- ordered Sn0.375Ge0.375Si0.25 (space group P3m1): PET-OMat-S (machine-learned potential) incompressibility 49 GPa
- Ba2BiMn2Sb3 (space group Immm), biaxially strained by +3% in the (001) plane: PET-OMat-S (machine-learned potential) average volume per atom 32.5 Å^3/atom
- NbNCl (space group Pmn21): SevenNet-0 (machine-learned potential) incompressibility 12 GPa
- barium lithium sulfide (BaLi2S2) (space group P-3m1): PBEsol single-crystal elastic constant C33 89.70 GPa, single-crystal elastic constant C44 31.85 GPa, isotropic Poisson ratio (VRH) 0.234, polycrystalline longitudinal sound velocity 4.921 km s⁻¹, transverse sound velocity v_t of the polycrystalline aggregate 2.901 km s⁻¹, θ_D^el 340.1 K
- tungsten selenide (WSe3) (space group Pm-3m): PET-MAD-S 1.6 (machine-learned potential) polycrystalline longitudinal sound velocity 4.289 km s⁻¹, transverse sound velocity v_t of the polycrystalline aggregate 1.950 km s⁻¹, θ_D^el 212.5 K
- cubic AlSb, with the lattice vectors of GaSb: PET-OMAD-S (machine-learned potential) (remark: without LO-TO splitting) ω_max(Γ) 319 1/cm [measured: unstrained AlSb (F-43m): highest zone-centre phonon 319 cm⁻¹ (infrared reststrahlen reflectivity)]
- barium chloride (BaCl2) (space group Pnma), (001) biaxial strain, ε_∥ = -3.6%, ε_⊥ = 0: PBEsol calculated minimum direct band gap 4.603 eV
- Cd2HgSeTe2 (space group Imm2): mBJ calculated minimum direct band gap 1.043 eV
- Ba2O6SbTa (space group Fm-3m): PBE average volume per atom 15.8 Å^3/atom
- SiGe (space group R-3m), +1% uniaxial strain along [11-20]: HSE03 calculated minimum direct band gap 1.184 eV
- BrSbTe (space group P-6m2): PBE (remark: doubtful: it includes the strain energy of another functional's geometry) formation energy per atom 0.10 eV atom⁻¹
- Mg2La (space group P63/mmc): LDA formation energy per atom 0.01 eV atom⁻¹
- strontium molybdenum chromium oxide (Sr2MoCrO6) (space group P4/mmm), biaxially strained by +2% in the (001) plane: r2SCAN (remark: not the ground state) net spin moment 0.26 μB/atom
- vanadium hafnium tantalum telluride (VHfTaTe6) (space group P3m1): LDA density of electronic states g(E) within roughly 0.2 eV on either side of the Fermi level 0.620 states/eV per atom, spin polarisation in the vicinity of the Fermi level 11.81 %, maximum local spin moment 0.897 μ_B
- Hf2Se4Te2Zr (space group P3m1), biaxially strained by +1% in the (0001) plane: r²SCAN+D3(BJ) strain component in the direction normal to (0001) -0.508 %
- NiAs-type TeZr: MACE-MPA-0 (machine-learned potential) average volume per atom 24.0 Å^3/atom [measured: volume 22.49 Å³/atom (diffraction)]